How well do first-principles methods describe Er(SeO3)Cl (Pnma)?

Volume
- calculated, SevenNet-l3i5 (machine-learned potential): 18.9 Å³/atom
- calculated, GGA-PBEsol: 17.92 Å³/atom
- calculated, r²SCAN: 18.08 Å³/atom
- measured: 17.99 Å³/atom (diffraction)
- measured: 18.20 Å³/atom (diffraction)